Computed values

Formula	Space group	Case	measured	Method	Result
TiMoC	P3m1	neutral Ti-on-Mo antisite (Ti<sub>Mo</sub>), calculated in a cell of 27 atoms	-	r2SCAN meta-GGA	density of states within about 0.4 eV of the Fermi level 0.534 states/eV per atom
WSSe	P-3m1	two-dimensional crystal, thickness 1 layer	WSSe (P3m1): optical gap = 1.9 eV (film, 1 layer, 0 K, photoluminescence)	HSE06@PBE	calculated band gap 2.37 eV
LaNiBN	P4/nmm	F substituting for N, 25% F	-	r2SCAN meta-GGA	density of states within about 0.4 eV of the Fermi level 0.441 states/eV per atom
ordered In<sub>0.5</sub>Ga<sub>0.5</sub>Te	R-3m	(11-20) surface, 4.2-Å-thick slab	-	DFT (PBE)	ionization potential 5.11 eV
β-MoB<sub>2</sub>	-	(11-20) surface, 9.0-Å-thick slab	-	DFT-LDA	density of states within about 0.2 eV of the Fermi level 0.430 states/eV per atom
In2SbAs	P-4m2	-	-	DFT-LDA	volume 30.8 Å³ per atom
rutile HfO<sub>2</sub>	-	(001) surface, 9.6-Å-thick slab	HfO2 (phase not stated): electron affinity = 2.5 eV	DFT-LDA	electron affinity 2.48 eV
Ti<sub>3</sub>CN<sub>2</sub>	C2/m	Nb-for-Ti substitution (Nb<sub>Ti</sub>) (site 1 of 2), substituted fraction x = 1/15	-	DFT (PBEsol)	density of states within about 0.4 eV of the Fermi level 0.346 states/eV per atom
NaLiNb<sub>2</sub>O<sub>6</sub>	R3	-	-	MACE-MPA-0 (machine-learned potential)	shear modulus (Hill average) 39.34 GPa; Young's modulus (Hill average) 102.5 GPa; energy of mixing from LiNbO3 and NaNbO3 in the R3c structure 13.18 meV/atom; Poisson's ratio (Hill average) 0.303; longitudinal speed of sound in a polycrystal 5.680 km/s; transverse speed of sound in a polycrystal 3.019 km/s
NiSi	Pmmn	(110) surface, 6.6 Å film	-	DFT (PBEsol)	mean distance to the nearest neighbour 2.311 Å; distance between the film's outermost nuclei 4.468 Å; shortest distance between two atoms 2.294 Å
TlSe-type TlInTe<sub>2</sub>	-	Pb-for-Tl substitution (Pb<sub>Tl</sub>), substituted fraction x = 1/8	-	MACE-MPA-0 (machine-learned potential)	substitution energy 0.35 eV
AuAg	-	slab model of the (11-20) surface, ~9 Å slab cut parallel to {110} of the cubic parent structure, with Hg occupying the outermost Ag sites	-	DFT (PBE)	work function 4.46 eV